DFT results

We ran DFT (PBEsol) on cementite (Fe3C) (space group Pnma) and found that its volume is 9 Å³/atom. In experiments on Fe3C (Pnma), the volume is 9.67 Å³/atom (100 K, diffraction).
We ran DFT-LDA on TaWO4 (space group Cmmm) (at 5 GPa) and found that its density of states within about 0.2 eV of the Fermi level is 0.449 states/eV per atom.
When W2MoO9 (space group P-3m1) (-1.6% uniaxial strain along [0001]) is calculated with DFT (PBE), the computed smallest direct gap is 0.469 eV.
When B2 CoFe (biaxial ε∥ = -1%, (001) plane) is calculated with MACE-MPA-0 (machine-learned potential), the volume is 12 Å³/atom. Measurements on unstrained CoFe (Pm-3m) find a volume of 11.66 Å³/atom (diffraction).
We ran SevenNet-0 (machine-learned potential) on SnSrHf2O6 (space group P4/mmm) and found that its lowest optical phonon at the zone centre (negative if imaginary) is -177.0 cm⁻¹.
We ran vdW-DF-cx on GeAs2S2Te2 (space group I-4m2) and found that its density of states within about 0.2 eV of the Fermi level is 0.378 states/eV per atom.
When CaMoO3 (space group Cmcm) (-1.5% biaxial strain in the (001) plane) is calculated with DFT (PBEsol), the volume is 11 Å³/atom. As measured, unstrained CaMoO3 (Pnma) has a volume of 11.84 Å³/atom (diffraction).
When HfWO5 (space group Pm) is calculated with DFT (PBEsol), the volume is 14 Å³/atom.
We ran PBE+U on SrMn2Si2O8 (space group P1) and found that its volume is 14 Å³/atom.
We ran PET-MAD-S 1.6 (machine-learned potential) on BaZrSb6 (space group C2/m) (remark: without LO-TO splitting) and found that its highest zone-center phonon frequency is 185 cm-1.
When Mg6CdZnO8 (space group P4/mmm) (ε_[001] = -1%, uniaxial) is calculated with DFT (PBEsol), the volume is 10 Å³/atom.
We ran DFT-LDA on BiSb3S6 (space group R3m) and found that its elastic constant C44 is 35.72 GPa.